Simulation summary

## AlB2-type plutonium diboride, +3% [0001] uniaxial strain, lateral dimensions fixed
DFT-r2SCAN results
remark: not the ground state
magnetic moment per atom: 1.5 μB/atom

## dialuminum triselenide in Pna21, +1.6% uniaxial strain parallel to [100]
DFT-PBEsol results
CBM effective mass: 0.13 m_0

## Ti2SiCrC4 in P3m1
DFT-PBEsol results
magnetic moment per atom: 0.2 μB/atom

## antiperovskite Sr3GeO in Pnma, +2.4% uniaxial strain parallel to [010]
evGW0@r2SCAN results
remark: doubtful: the k-mesh, or the interpolation on it, may be too coarse
calculated E_gap: 0.7 eV

## FeMo3 in Pm-3n
DFT-PBEsol results
remark: without LO-TO splitting
highest phonon wavenumber at q = 0 (without LO–TO splitting): 314 cm^-1

## Zn6TiSc5 in Immm
DFT-PBEsol results
E_form: -0.3 eV per atom

## NiFeTa3 in Cmme
DFT-r2SCAN results
cell volume per atom: 15 Å^3/atom

## PdNi2InSb in P3m1, +1% biaxial strain in the (0001) plane
MACE-MPA-0 (machine-learned potential) results
cell volume per atom: 17 Å^3/atom

## Ni2CeP2 in I4/mmm, under biaxial strain of +1.6% in the (100) plane
r2SCAN-L results
calculated E_gap: 0.0 eV

## SnSi7C2 in Imm2
PET-OMat-S (machine-learned potential) results
Hill shear modulus: 49.79 GPa
VRH-averaged elastic modulus E: 127.3 GPa
VRH Poisson's ratio: 0.278
vL (polycrystal): 6.752 km/s
S-wave velocity of the polycrystalline material: 3.743 km/s
elastic-constant Debye temperature TD: 494.1 K

## RhIrMn3Se8 in Cm, at 4 gigapascals
DFT-r2SCAN results
remark: not the ground state; doubtful: this method may have relaxed the cell to another structure than the given one
magnetic moment per atom: 0.8 μB/atom

## CuCa2F8 in C2/m
PBEsol+DMFT results
calculated E_gap: 0.0 eV

## Mo5Ti3 in P4/mmm, under biaxial strain of +1.2% in the (110) plane
DFT (LDA) results
electronic DOS in a window of about ±0.2 eV centered on the Fermi energy: 1.075 states/eV per atom

## Ti3Se4 in C2/m, applied [010]–[001] shear of +2.4%
r2SCAN-L results
electronic DOS in a window of about ±0.2 eV centered on the Fermi energy: 0.712 states/eV per atom
near-EF spin polarization: 23.48 %

## Rb2Cu2STe in Amm2, -3% uniaxial strain along [010]
DFT-r2SCAN results
cell volume per atom: 34 Å^3/atom

## C7H13Cl2N in P212121, at 0.5 gigapascals
rVV10 results
remark: doubtful: the cell isn't fully relaxed
lowest optical phonon frequency at Γ (imaginary shown as negative): 33.59 cm^-1

## Co8AgNiPt2 in P2/m
MACE-MPA-0 (machine-learned potential) results
remark: without LO-TO splitting
highest phonon wavenumber at q = 0 (without LO–TO splitting): 245 cm^-1

## GeH3BrClF in Pnma
HISS results
calculated E_gap: 4.7 eV

## C5H6N2O5 in P-1
rVV10 results
cell volume per atom: 9 Å^3/atom
lab value: volume = 9.51 Å³/atom (298 K, diffraction)

## ScAsS4 in I-4
DFT-HSE06 results
remark: doubtful: it relaxed to a cell whose proportions differ from the given one's by over 8%; without LO-TO splitting
highest phonon wavenumber at q = 0 (without LO–TO splitting): 418 cm^-1

## SnNiAu2 in P4/nmm
PET-OMat-S (machine-learned potential) results
bulk modulus B0: 110 GPa

## Sn4CdTe5 in I4/mmm
DFT-r2SCAN results
cell volume per atom: 31 Å^3/atom

## L12 yttrium trialuminide in Pm-3m
DFT-r2SCAN results
lowest optical phonon frequency at Γ (imaginary shown as negative): 179.2 cm^-1

## Sn4Mn4YSm2 in Immm
PBEsol+SOC results
calculated E_gap: 0.0 eV